DFT results

Crystal, Space group, Case, Method, Remark, Result, experimental value
Sr3MnN3, P63/m, -, PET-OMat-S (machine-learned potential), -, average volume per atom 19.5 Å3/atom, -
BaFe₄O₇, P6₃/m, -, r²SCAN+rVV10, not the ground state, magnetic moment 1.67 μB per atom, -
HfSnZnN, Cmcm, -, rVV10, -, calculated energy gap 0.00 eV, -
TaTiNbW₄Cr, R-3m, R-3m order with 100% unlike pairs, HSE06, doubtful: it includes the strain energy of another functional's geometry, total energy with respect to the R3m-ordered phase -0.324 meV/atom, -
Ag4In3SbO4S4, I4mm, -, PBEsol, -, calculated energy gap 0.00 eV, -
L12 TiPt₃, Pm-3m, "-3% uniaxial strain along [110], other dimensions held", HSE06, -, calculated energy gap 0.00 eV, -
RhCu7, P-6m2, -, PET-OMat-S (machine-learned potential), -, E_form 0.23 eV/atom, -
Ti₃VCrN₅, R3m, -1% biaxial strain in the (0001) plane, PBEsol, -, average volume per atom 8.8 Å3/atom, -
Y₄Sb₃S, Pmm2, +1.5% biaxial strain in the (100) plane, r²SCAN, -, longest Y bond length in the first coordination shell 3.158 Å; strain perpendicular to the (100) plane -1.184 %, -
Nb₄V₂Mo₃, P-3m1, -1% biaxial strain in the (0001) plane, OFR2, -, calculated energy gap 0.00 eV, -
C₄H₆Se₄, P2₁/c, -, rVV10, -, lowest Γ-point phonon frequency excluding acoustic modes (imaginary reported as negative) 21.79 1/cm, -
BaCa₅Ir₂O₁₂, P1, -, PBEsol, -, E_form -2.17 eV/atom, -
arsenopyrite-type IrN₂, -, -1% uniaxial strain along [010], HSE12s, -, calculated Eg (direct) 1.719 eV, -
Ba₅Sn, P4/mmm, -, PBEsol, -, E_form -0.22 eV/atom, -
Cd₅SnSe₄Te₂, Pmm2, -, r²SCAN, -, average volume per atom 25.9 Å3/atom, -
zinc-blende ZnS, F-43m, -, LDA, -, average volume per atom 18.5 Å3/atom, volume = 19.09 Å³/atom (diffraction)
CsClF, I4/mmm, -, BEEF-vdW, -, average volume per atom 31.4 Å3/atom, -
PdIn₂F₅, P4/mmm, +1% biaxial strain in the (001) plane, PBEsol, -, 193 nm refractive index 1.262; k (193 nm) 1.537, -
Ba₂HfSTe₂Se, Immm, -0.8% biaxial strain in the (010) plane, CHGNet 0.3.0 (machine-learned potential), -, average volume per atom 33.1 Å3/atom, -
Hf₂InP, P6₃/mmc, -, TPSS, doubtful: it includes the strain energy of another functional's geometry, E_form -0.78 eV/atom, -
BaHfTa₂O₈, P-3m1, -, HSE06, -, calculated Eg (direct) 6.374 eV, -
AgI₃, R-3m, -, GFN1-xTB (tight binding), -, average volume per atom 38.3 Å3/atom, -
BaPbZr₂O₆, Amm2, -, MACE-MPA-0 (machine-learned potential), -, lowest Γ-point phonon frequency excluding acoustic modes (imaginary reported as negative) -37.04 1/cm, -
CTe₂, Pbcn, at 1 GPa, rVV10, doubtful: the gap is so narrow that the bands may be inverted, hole effective mass mh* harmonically averaged over directions 0.215 m_e, -